DFT results

compound  space group  case  measured  method  result
Y₃ZrO(211)  Pm3̄m  -  -  DFT-r2SCAN  work function 3.24 eV
CaPt₂Al₂(112)  I4/mmm  -  -  DFT-r2SCAN  surface energy 1.30 J/m²
Be2Si2As3P  C2  -  -  strained cells' stresses (r2SCAN)  longitudinal modulus, as AMSET was given it 174 GPa
LiHgAsS₄  I4̄  -  -  r2SCAN+rVV10  volume 22.2 Å³ per atom
Mg₂Sc₄Zr₃N₉  Immm  -  -  DFT-r2SCAN  shear modulus 162 GPa; Young's modulus 389 GPa
Lu2SnS5  Pmmn  -  -  DFT-r2SCAN  volume 25.0 Å³ per atom
Ag₃PS₄ (silver tetrathiophosphate)  Pmn2₁  (010) face  -  r2SCAN+rVV10  ionization potential 5.63 eV
Ca₂HfSnN₄  C2/m  -  -  DFT-HSE06  complexity factor of the electrons in HSE06 3.3; electron mass in HSE06, in the lightest direction 0.30 mₑ; electron mass in HSE06, in the heaviest direction 0.71 mₑ; least vertical distance from the electrons' band to the next, near its edge, in HSE06 0.68 eV; assured complexity factor of the electrons in HSE06 1.7; assured density-of-states mass of the electrons in HSE06 0.58 mₑ
NbVO₅  P2₁/c  -  -  r2SCAN+U  bulk modulus 36 GPa
Zr₂O₃S  Pcca  -  -  DFT-r2SCAN  energy of formation -3.23 eV per atom
Sb2Se2S  Pnma  -  Sb2Se2S (alloy, Pnma): band gap = 1.25 eV (nanostructure, optical absorption)  DFT-HSE06  computed least direct gap 1.71 eV
GdSbSiO₆  P312  -  -  DFT-r2SCAN  shear modulus 86 GPa; Young's modulus 222 GPa
Ge₂O₃Se  C2  -  -  an independent-particle absorption spectrum (r2SCAN, shifted to HSE06's gap)  computed height of the onset of absorption above the band gap 0.29 eV; birefringence at 589 nm 0.331; refractive index at 589 nm 1.97
Hf3N4  Cmcm  (023) surface  -  DFT-r2SCAN  surface energy 1.70 J/m²
RbBaInMoO₆  F4̄3m  -  -  r2SCANh  net moment 0.00 μB per atom
Rb₃Ag₂GaS₄  P2₁/c  temperature: 300  -  Boltzmann equation in PET-MAD, on a structure that the potential relaxed and DFT didn't  share of the lattice thermal conductivity that is tunnelling between modes at 300 K by the Boltzmann equation in a learned potential 37.64 %; share of the heat-carrying phonons' scattering that is by four-phonon collisions at 300 K by the Boltzmann equation in a learned potential 13.6 %; free path beyond which half of the heat is carried at 300 K by the Boltzmann equation in a learned potential 9.6 nm; lattice thermal conductivity along a at 300 K by the Boltzmann equation in a learned potential 0.38 W/(m K); lattice thermal conductivity along b at 300 K by the Boltzmann equation in a learned potential 0.47 W/(m K); lattice thermal conductivity along c at 300 K by the Boltzmann equation in a learned potential 0.35 W/(m K)
LuCuO₂  R3̄m  -  -  r2SCAN, at 300 K with vibrations  volume at 300 K with vibrations by r2SCAN 14.54 Å³ per atom
CaNi₂CuZn₂  Cmmm  -  -  DFT-r2SCAN  density 6.54 g/cm³; energy above competing phases 6 meV/atom; cohesive energy 3.27 eV/atom; states at Fermi level 0.37 per eV per atom
LaSnBi  Cmcm  -  -  DFT-r2SCAN  energy of formation -0.84 eV per atom
Na₄Cu₂O₃  Cmcm  -  -  r2SCAN+U  shear modulus 31 GPa; Young's modulus 79 GPa
Lu₂CrSbO₇  Imma  -  -  r2SCAN+U  bulk modulus 200 GPa
ScAlCO  P63mc  -  -  r2SCAN+rVV10  energy of formation -1.96 eV per atom
Pd₆TeO₈(311)  Fm3̄m  -  -  r2SCAN+rVV10  surface energy 1.19 J/m²
TcIrSi₃  Pbcn  -  -  DFT-PBEsol  net moment 0.00 μB per atom
CrTiNbO₆  P4̄2₁m  -  -  DFT-HSE06  computed band gap 3.30 eV
Mn₃Ni₂Cu(0001)  P3̄m1  -  -  DFT-r2SCAN  work function 4.04 eV
CdGeS  Pmn2₁  -  -  G0W0 with spin-orbit coupling  computed band gap 1.13 eV
MgZn₂O₃  Imm2  -  MgZn2O3 (alloy, P63mc): band gap = 3.99 eV (film, optical transmission)  DD-r2SCANH with spin-orbit coupling  computed band gap 4.41 eV
LaTa₃O₉  Pnma  -  -  DFT-HSE06  net moment 0.00 μB per atom
CuV₂O₆ (copper metavanadate)  P1̄  -  -  r2SCAN+U  lowest optical vibration at Γ 106 cm⁻¹
NbO(PO₄) (niobyl phosphate)  Pna2₁  -  -  DFT-r2SCAN  net moment 0.00 μB per atom
InCrS₃  R3̄  -  -  DFT-HSE06  computed least direct gap 2.24 eV; computed band gap with spin-orbit coupling 2.18 eV